DFT results

DFT (PBEsol) predicts that CuPdTi2Hf2 [#35] (2 + 2 superlattice) has a volume of 17 Å³ per atom.
r2SCAN meta-GGA gives Cu2O3 [#43] a volume of 10 Å³ per atom.
SevenNet-l3i5 (machine-learned potential) gives Zn2C [#225] a volume of 11 Å³ per atom.
DFT (PBEsol) gives Ba2PtCu [R3m] a volume of 35 Å³ per atom.
r²SCAN+rVV10 predicts that RhNiTa2 [#25] (1 + 1 superlattice) has a volume of 15 Å³ per atom.
DFT (PBEsol) gives Zn2CuLaGe [#44] a volume of 18 Å³ per atom.
PET-OMat-S (machine-learned potential) gives MnP-type PdGe [Pnma] a volume of 17 Å³ per atom. Experimentally, it has a volume of 15.75 Å³/atom (diffraction).
r2SCAN meta-GGA gives ZnRbAs [#194] a volume of 28 Å³ per atom.
DFT (PBEsol) gives Hf4Y2C3N3 [#13] (2 + 2 superlattice) a volume of 13 Å³ per atom.
DFT (PBEsol) predicts that MgMnSe2 [P4/mmm] (1 + 1 superlattice) (remark: not the ground state) has a volume of 19 Å³ per atom.
HSE06 hybrid DFT gives MnWO4 [P2/c] (remark: not the ground state) a volume of 12 Å³ per atom. When it is measured, the volume is 11.50 Å³/atom (diffraction).
PET-OMAD-S (machine-learned potential) predicts that ZrGe2 [#70] has a volume of 18 Å³ per atom. Measurements on ZrGe2 (Cmcm) find a volume of 17.78 Å³/atom (diffraction).
HSE06 hybrid DFT predicts that SnO2 [#137] has a volume of 11 Å³ per atom. As measured, SnO2 (P42/mnm) has a volume of 11.91 Å³/atom (diffraction).
r2SCAN meta-GGA gives Ti4Cd2SiC [#13] (2 + 2 superlattice) a volume of 17 Å³ per atom.
DFT (PBEsol) predicts that Mn2TaHf [#123] has a volume of 14 Å³ per atom.
MACE-MPA-0 (machine-learned potential) gives ordered HfTa0.5Nb0.5Cr4 [#115] (1 + 1 superlattice) a volume of 15 Å³ per atom.
r2SCAN meta-GGA predicts that antiperovskite TlTi3N has a volume of 15 Å³ per atom.
DFT (PBEsol) gives MoWB2O8 [P-4] (1 + 1 superlattice) a volume of 15 Å³ per atom.
PET-OMAD-S (machine-learned potential) predicts that Cu2GeS3 [Imm2] has a volume of 18 Å³ per atom.
DFT (PBEsol) gives GaScGeTe [#10] (1 + 1 superlattice) a volume of 23 Å³ per atom.
HSE06 hybrid DFT gives TiCr2 [Fd-3m] a volume of 13 Å³ per atom. When TiCr2 (P63/mmc) is measured, the volume is 14.05 Å³/atom (diffraction).
HISS predicts that GaNiPdPt [#47] has a volume of 14 Å³ per atom.
r2SCAN meta-GGA predicts that ordered Cd0.5Hg0.5Se0.25Te0.75 [#156] (4 + 4 superlattice) has a volume of 34 Å³ per atom.
MACE-MPA-0 (machine-learned potential) gives PbCo3Ca2 [#166] a volume of 19 Å³ per atom.